Q: What does PBEsol+DMFT give for trigonal ordered Ti$_{0.5}$Hf$_{0.5}$S$_{0.5}$Se$_{1.5}$ in P3m1?
A: The computed electronic band gap is 0.0 eV.

Task: estimate the r2SCANh result for tetragonal ordered AlAs$_{0.875}$Sb$_{0.125}$ in P$\bar{4}$m2.
Answer: computed electronic band gap 1.9 eV

Q: What does HISS+SOC give for triclinic MgZrPbO$_{5}$ in P$\bar{1}$?
A: The computed electronic band gap is 3.9 eV.

Q: What does HSE06 give for monoclinic Ta$_{3}$WAs$_{4}$ in C2?
A: The computed electronic band gap is 0.0 eV.

Task: estimate the LDA result for tetragonal Ni$_{2}$CuSn in I$\bar{4}$m2.
Answer: computed electronic band gap 0.0 eV

Q: What does r2SCAN-L give for tetragonal BeCu$_{2}$SnSe$_{4}$ in I$\bar{4}$?
A: The computed electronic band gap is 0.3 eV.

Task: estimate the HSE06 result for cubic aluminum antimonide in Pa$\bar{3}$.
Answer: computed electronic band gap 0.5 eV
In experiments on AlSb (zincblende, F-43m), the band gap is 1.6 eV (0 K).

Task: estimate the r²SCAN result for ZrS2 in R-3m (-0.5% biaxial strain in the (0001) plane).
Answer: computed electronic band gap 1.2 eV
In experiments on unstrained ZrS2 (P-3m1), the band gap is 1.78 eV (single crystal, optical absorption).

Q: What does HSE06 give for trigonal TlPbGaF$_{6}$ in P3 (remark: doubtful: it relaxed to a cell whose proportions differ from the given one's by over 8%)?
A: The computed electronic band gap is 6.1 eV.

Task: estimate the GAM result for tetragonal Zr$_{2}$FeRh in P4/mmm.
Answer: computed electronic band gap 0.0 eV

Task: estimate the HSE12s result for orthorhombic NbMo$_{2}$C in Cmcm (on the lattice of NbV2C).
Answer: computed electronic band gap 0.0 eV

Task: estimate the AM05 result for rhombohedral ordered Ga$_{0.8}$Al$_{0.2}$P$_{0.2}$Sb$_{0.8}$ in R3m.
Answer: computed electronic band gap 0.0 eV

Q: What does rMS-RPBEl give for Ti4ZnInN2 in P-6m2?
A: The computed electronic band gap is 0.0 eV.

Q: What does GGA-PBEsol give for tetragonal MnGaGe in P4/nmm (-3.6% biaxial strain in the (100) plane, other dimensions held)?
A: The computed electronic band gap is 0.0 eV.

Task: estimate the HSE12 result for cubic LaYGaZn in F$\bar{4}$3m.
Answer: computed electronic band gap 0.0 eV

Q: What does GW (G₀W₀@r2SCAN) give for Au2SiS3 in Cc?
A: The computed electronic band gap is 2.8 eV.

Q: What does r2SCAN+D3(BJ) give for AgAlS2 in P3m1 (+0.5% biaxial strain in the (10-10) plane)?
A: The computed electronic band gap is 2.3 eV.
In the lab, unstrained AgAlS2 (chalcopyrite, I-42d) shows a band gap of 3.13 eV.

Q: What does GGA-PBEsol give for orthorhombic ordered Sn$_{0.5}$Ge$_{0.25}$Si$_{0.25}$ in Pmm2 (-0.75% uniaxial strain along [010])?
A: The computed electronic band gap is 0.0 eV.

Task: estimate the HSE06 result for ilmenite-type magnesium metagermanate in R$\bar{3}$.
Answer: computed electronic band gap 6.0 eV
In the lab, MgGeO3 (Pbca) shows an optical gap of 5.68 eV (polycrystal, 295 K, diffuse reflectance).

Task: estimate the DD-r2SCANH result for monoclinic ordered Sn$_{0.4}$Ge$_{0.6}$S$_{0.4}$Te$_{0.6}$ in Cm (+0.5% uniaxial strain along [100]).
Answer: computed electronic band gap 0.8 eV

Q: What does rSCAN give for rock-salt rubidium hydride?
A: The computed electronic band gap is 3.2 eV.
Experiment gives it an optical gap of 4.91 eV (at an unstated temperature, by optical transmission).

Task: estimate the r²SCAN result for tetragonal Ru$_{2}$PtGa$_{4}$ in I4/mmm.
Answer: computed electronic band gap 0.0 eV

Q: What does rSCAN give for tetragonal NbRhCo$_{2}$ in P4/mmm?
A: The computed electronic band gap is 0.0 eV.

Q: What does r²SCAN give for Y4AlGaSi4 in C2/m?
A: The computed electronic band gap is 0.0 eV.

Q: What does evGW@r2SCAN give for Al4NP3 in P-4m2?
A: The computed electronic band gap is 2.3 eV.

Q: What does DD-RSH-CAM give for tetragonal CsKTeBr$_{4}$I$_{2}$ in I$\bar{4}$m2?
A: The computed electronic band gap is 2.8 eV.

Q: What does r²SCAN give for In2Ga3P3TeSe2 in Pmm2?
A: The computed electronic band gap is 0.0 eV.

Q: What does HSE06 give for trigonal ZrPt$_{2}$S$_{2}$Te$_{4}$ in P3m1 (at 0.5 GPa)?
A: The computed electronic band gap is 0.0 eV.

Q: What does MS1 give for kesterite MgCu$_{2}$SnSe$_{4}$?
A: The computed electronic band gap is 0.1 eV.

Task: estimate the HSE06+D3(BJ) result for trigonal HfZrPtTe$_{6}$ in P3m1.
Answer: computed electronic band gap 0.0 eV

Task: estimate the HSE06 result for tetragonal CoAgSn$_{4}$ in P4/mmm.
Answer: computed electronic band gap 0.0 eV

Task: estimate the optB88-vdW result for hexagonal BaRh$_{3}$B$_{2}$ in P6/mmm (+2% biaxial strain in the (0001) plane, other dimensions held).
Answer: computed electronic band gap 0.0 eV